Calculated properties

Calculations on Fe4Ni [R-3m] with BLYP yield a net magnetization of 2.2 μB/atom. Experiment gives Fe0.8Ni0.2 (alloy) a saturation moment per atom of 2.22 μB.
With DFT (PBE), we obtain for FeCoPtNi [Pmm2] a net magnetization of 1.4 μB/atom. Experiment gives FeCoPtNi (alloy, Fm-3m) a saturation moment per atom of 1.452 μB (50 K, isothermal magnetization).
Calculations on Na2Co3F8 [R-3m] with DFT (PBEsol) yield a net magnetization of 0.7 μB/atom.
Calculations on FePd3B2 [Fmm2] (using the FeNi3B2 cell parameters) with DFT (PBE) yield a net magnetization of 0.2 μB/atom.
Calculations on MnCo3 [Pm-3m] with rev-vdW-DF2 (remark: doubtful) yield a net magnetization of 0.3 μB/atom. In the lab, Co0.75Mn0.25 (alloy, Fm-3m) shows a saturation moment per atom of 0.5 μB (magnetisation).
With LAK, we obtain for Bi2RuFeO6 [C2/m] (pressurized to 1.5 GPa) a net magnetization of 0.6 μB/atom.
Calculations on Ag2CoMnO4 [I-4m2] with LAK yield a net magnetization of 1.0 μB/atom.
With DFT (PBE), we obtain for Sr2HfRuO6 [I4/m] (sheared by +1.12% between the [110] and [001] axes) a net magnetization of 0.2 μB/atom.
With DFT (PBE), we obtain for CoNi6Al [P4/mmm] a net magnetization of 0.6 μB/atom.
Calculations on L12 Ni3Fe [Pm-3m] (+1.2% biaxial strain in the (001) plane) with DFT (PBEsol) yield a net magnetization of 1.2 μB/atom. Experiment gives unstrained Ni3Fe (Cu3Au type, Pm-3m) a saturation moment per atom of 1.2 μB (0 K, ordered state).
With PBE+D3(BJ), we obtain for Hf3V2Se10 [P-3m1] a net magnetization of 0.1 μB/atom.
With vdW-DF, we obtain for TiCrCo2Sb2 [R3m] (+1.5% strain applied along the [11-20] axis) a net magnetization of 0.3 μB/atom.
With DFT (PBE), we obtain for Mn3Co3AsP2 [P-62m] a net magnetization of 1.0 μB/atom.
With DFT (PBE), we obtain for HfVN2 [P4/mmm] (spins ferromagnetic) (remark: doubtful) a net magnetization of 0.3 μB/atom.
With DFT (PBE), we obtain for PtNi3 [C2/m] (under uniaxial strain of +1% in the [001] direction, other dimensions fixed) a net magnetization of 0.6 μB/atom. Experimentally, unstrained Ni0.75Pt0.25 (alloy) has a saturation moment per atom of 0.44 μB.
Calculations on copper iron tin sulphide [Fmm2] (sheared by +3.38% between the [010] and [100] axes) with DFT (PBEsol) yield a net magnetization of 0.0 μB/atom.